Calculated properties

TiRh3 [Pm-3m] (-3% uniaxial strain along [001]) was studied in PET-OMAD-S (machine-learned potential), where its mean atomic volume equals 14 Å³ per atom. In experiments on unstrained TiRh3 (Pm-3m), the volume is 13.96 Å³/atom (diffraction).

tetragonal Ca1 Cu2 O4 Si1 [I-42m] was studied in r²SCAN, where its mean atomic volume equals 12 Å³ per atom.